Simulation summary

titanium aluminum nitride Ti4AlN3 [P63/mmc], Cr_Al, with 12.5% chromium by PBEsol → max. atomic spin moment ms 3.030 μ_B
indium manganese fluoride InMnF3 [C2/m], (100)-oriented surface, slab thickness = 16.2 Å by r²SCAN+rVV10 (remark: not the ground state) → max. atomic spin moment ms 4.363 μ_B
CsMnCl3 (cesium manganese chloride) [Pm-3m] by PBEsol → max. atomic spin moment ms 4.336 μ_B
BaV2CoO8 [P-3], (10-10) surface, 13.4 Å film by HISS → max. atomic spin moment ms 1.124 μ_B
orthorhombic CuSrO2, Co_Cu, 1-in-8 replacement by PBEsol → max. atomic spin moment ms 1.323 μ_B
CmO2(111) surface [Fm-3m], slab thickness = 9.3 Å by LDA+U → max. atomic spin moment ms 6.103 μ_B
RhBa3C3N3 [P63/m], Al_C, 1-in-12 replacement by r²SCAN+D3(BJ) → max. atomic spin moment ms 0.031 μ_B
gadolinium copper tin sulfide Gd3CuSnS7 [P63] by r²SCAN → max. atomic spin moment ms 6.767 μ_B
PbAl17Ga9P18As9 [Imm2] by PBEsol (remark: doubtful) → max. atomic spin moment ms 0.016 μ_B
strontium manganese nitride Sr3MnN3 [P63/m], (0001)-oriented surface, slab thickness = 5.2 Å by HSE06 → max. atomic spin moment ms 0.893 μ_B
CdK2AsH [P21/m], neutral Va_H, simulation box of 30 atoms by HSE06 (remark: doubtful: the result may have an error that comes from the set-up or the analysis) → max. atomic spin moment ms 0.078 μ_B
YHBrI, neutral Va_H in a sheet, simulation box of 36 atoms by vdW-DF2 (remark: doubtful: differences from other cells or methods may come from unequal k-meshes, smearings or other settings) → max. atomic spin moment ms 0.172 μ_B
lithium ruthenium oxide Li3RuO4 [P2/c] by WC → max. atomic spin moment ms 1.636 μ_B
potassium iron molybdenum oxide KFeMo2O8 [P-3] by LDA+U → max. atomic spin moment ms 4.138 μ_B
LiNi2IO6 [R3] by PBEsol+SOC → max. atomic spin moment ms 1.288 μ_B, max. abs. orbital moment on a single atom 0.107 μ_B
zinc copper molybdenum oxide ZnCuMo2O8 [P-1] by MS0 → max. atomic spin moment ms 0.692 μ_B
lithium dysprosium selenide LiDySe2 [R-3m], (11-20)-oriented surface, slab thickness = 4.0 Å by EV93 → max. atomic spin moment ms 4.759 μ_B
V3PO7, (11-20) film, about 8 Å thick (on the ordered crystal's own axes), with Ti for the outermost V by r²SCAN → max. atomic spin moment ms 2.537 μ_B
Mn3Si2Te6 (manganese silicon telluride) [P-31c] by GAM (remark: not the ground state) → max. atomic spin moment ms 4.431 μ_B [lab value: ordered moment 4.55 μB (for Mn, neutron diffraction)]
NbMoCo4 intermetallic [P-3m1], (10-10)-oriented surface, slab thickness = 8.1 Å by HSE06 (remark: doubtful) → max. atomic spin moment ms 2.070 μ_B
barium scandium oxide Ba2Sc2O5 [C2/c], H_O (site 2 of 4), 1-in-20 replacement by PBEsol → max. atomic spin moment ms 0.038 μ_B
silver manganese vanadium selenide Ag3Mn3VSe8 [R-3m] by HSEsol → max. atomic spin moment ms 4.267 μ_B
Cu2Na3SbO6 [C2/m] by LDA+U (remark: not the ground state) → max. atomic spin moment ms 0.010 μ_B
calcium nickel fluoride CaNi2F6 [C2/m] by HSE06 → max. atomic spin moment ms 1.787 μ_B, median optical excitation energy 17.23 eV